Computed values

| crystal | space group | method | remark | formation energy [eV per atom] | measured |
|---|---|---|---|---|---|
| Lu2ZrN2 | R-3m | r2SCAN+rVV10 | doubtful: it includes the strain energy of another functional's geometry | -1.66 | - |
| Co2FeAl | P4/mmm | TM | - | -0.36 | Co2FeAl (alloy, Pm-3m): formation enthalpy -90 kJ/mol (298 K, high-temperature direct synthesis calorimetry) |
| Au3Pd2In | No. 187 | PET-OMat-S (machine-learned potential) | - | -0.14 | - |
| Ga4B3P7 | No. 160 | DFT (LDA) | doubtful: it includes the strain energy of another functional's geometry | -0.18 | - |
| CaLaPdCu | F-43m | vdW-DF-C09 | - | -0.40 | - |
| ZnGaAl | F-43m | DFT-HSE06 | - | 0.08 | - |
| Y6Al2O | No. 225 | DFT-HSE06 | doubtful: it includes the strain energy of another functional's geometry | -0.85 | - |
| CoAuNi | No. 107 | PET-OMat-S (machine-learned potential) | - | 0.13 | - |
| LaAl2Si2 | No. 164 | r2SCAN+D3(BJ) | - | -0.47 | - |
| LaIr | No. 166 | DFT-PBEsol | - | -0.45 | - |
| Zr6CB5 | No. 123 | WC | doubtful: it includes the strain energy of another functional's geometry | -0.49 | - |
| Na2YSbTe4 | P2/m | rSCAN | doubtful: it includes the strain energy of another functional's geometry | -1.04 | - |
| Mg3Au3Ge | No. 166 | mBEEF | - | -0.45 | - |
| Ca9Te2Se | No. 12 | DFT-HSE06 | - | -0.85 | - |
| Ga2Sb4N3As3 | No. 25 | DFT-HSE06 | - | 0.50 | - |
| Mg6NPBi2 | No. 225 | DFT-PBEsol | - | -0.51 | - |
| Ag2Ga2S3Te | No. 5 | DFT-PBEsol | - | -0.43 | - |
| C15 NdPt2 | - | DFT-PBEsol | - | -1.05 | formation enthalpy -293.8 kJ/mol, or -1.015 eV/atom (powder, direct synthesis calorimetry) |
| Pb2FeNbO6 | No. 225 | WC | not the ground state; doubtful: it includes the strain energy of another functional's geometry | -1.73 | - |
| Zr2VCN2 | Cm | DFT-PBEsol | - | -0.96 | - |
| RhAg4 | No. 87 | DFT-PBEsol | - | 0.16 | - |
| Al2AsSb | No. 166 | PET-OMAD-S (machine-learned potential) | - | -0.10 | - |
| LaCuSi2 | No. 166 | AM05 | - | -0.52 | - |
| Ag2ZnGeS3Te | No. 8 | r2SCAN+SOC | - | -0.38 | - |
| Ga3Al2N2Sb3 | No. 119 | DFT-PBEsol | - | -0.01 | - |
| W2VMo | No. 225 | DFT-PBEsol | - | -0.08 | - |
| Pt5InGe | No. 123 | SCAN | doubtful: it includes the strain energy of another functional's geometry | -0.50 | - |
| Mg2Zr2Zn | I4/mmm | r2SCAN+rVV10 | doubtful: it includes the strain energy of another functional's geometry | -0.11 | - |
| KGaH | No. 166 | DFT-PBEsol | - | -0.20 | - |
| TlCl | No. 63 | PET-OMat-S (machine-learned potential) | doubtful: it includes the strain energy of another functional's geometry | -1.13 | TlCl (Pm-3m): formation enthalpy -204.1 kJ/mol (298 K) |
| Pb4Cd2S3Se3 | No. 12 | DFT-PBEsol | - | -0.52 | - |
| Cs2HgBr | Cmcm | PET-MAD-S 1.6 (machine-learned potential) | - | -1.16 | - |